Simulation summary

Within r2SCAN, the (11-20) face of CaAlAsO in P6₃mc, No. 186 (slab thickness = 7.8 Å) is found to have a calculated band gap of 2.7 eV.

Sr₂CaTcO₆ in I4/m, No. 87 was studied in HSE12s+SOC, where its calculated band gap equals 0.0 eV.

The (010) face of HgZnSSe in Pm, No. 6 (slab thickness = 18.1 Å) was studied in HSE06, where its calculated band gap equals 1.6 eV.

Within HISS, the (11-20) face of SrVZnF₆ in P312, No. 149 (slab thickness = 10.8 Å) is found to have a calculated band gap of 3.7 eV.

The (001) surface of CoNi2Se4 in C2/m (5.3 Å film) was studied in HSE06, where its calculated band gap equals 0.0 eV.

TaW₃Mo₄ in P2/m, No. 10 was studied in HSE06, where its calculated band gap equals 0.0 eV.

Within HSEsol, the (001) face of Ti₅NbAl₆ in Immm, No. 71 (slab thickness = 17.8 Å) is found to have a calculated band gap of 0.0 eV.

Within HISS, a thin (001)-oriented layer of Ti₅O₂ (approximately 8 Å thick, with Zr on the outermost Ti sites) is found to have a calculated band gap of 0.0 eV.

Within PBEsol+DMFT, the (0001) face of Ru₄Co in R-3m, No. 166 (slab thickness = 10.6 Å) is found to have a calculated band gap of 0.0 eV.

Li₃Au₈ in C2/m, No. 12 was studied in PBEsol, where its calculated band gap equals 0.0 eV.

A sheet of TaMoSe4 in Pmma (1 layer) was studied in HSE06+D3(BJ), where its calculated band gap equals 0.0 eV.

Within LDA, K₂Li₄LuScSb₄ in C2/m, No. 12 is found to have a calculated band gap of 0.3 eV.

The (11-20) face of Cd₂Zn₃STe₄ in R3m, No. 160 (slab thickness = 8.6 Å) was studied in HISS, where its calculated band gap equals 2.8 eV.

The (010) face of CrRu₂ in Pnma, No. 62 (slab thickness = 8.0 Å) was studied in PBEsol, where its calculated band gap equals 0.0 eV.

The (101) face of Ta₄Pt₅Zn in P4/mmm, No. 123 (slab thickness = 11.1 Å) was studied in PBEsol, where its calculated band gap equals 0.0 eV.

Within r2SCAN, Ag₄Sn in I4/m, No. 87 is found to have a calculated band gap of 0.0 eV.

Cr₄AgZnSe₈ in F-43m, No. 216 was studied in r2SCAN, where its calculated band gap equals 0.0 eV.

The (110) face of Ti₂MoSb in P4/mmm, No. 123 (slab thickness = 12.0 Å) was studied in HSE06, where its calculated band gap equals 0.0 eV.

Within HSEsol, the (100) face of In₂Al₃P₅ in C2, No. 5 (slab thickness = 17.8 Å) is found to have a calculated band gap of 1.8 eV.

Within HSE06, a sheet of TiSnPtSe6 in P312 (4 layers) is found to have a calculated band gap of 1.0 eV.

Measurements on PdSe2 (layered pentagonal, Pbca) find a band gap of 0.5 eV (optical transmission and reflection). Within HSE06+D3(BJ), 1T-PdSe₂ is found to have a calculated band gap of 0.0 eV.

The (101) face of Ti₃Ru₂ in P4/mmm, No. 123 (slab thickness = 9.0 Å) was studied in r²SCAN+rVV10, where its calculated band gap equals 0.0 eV.

A sheet of InSb3S2Te4 in P1 (2 layers) was studied in HISS, where its calculated band gap equals 0.9 eV.

The (010) face of Ag₈Cu in P-1, No. 2 (slab thickness = 9.7 Å) was studied in HSE06, where its calculated band gap equals 0.0 eV.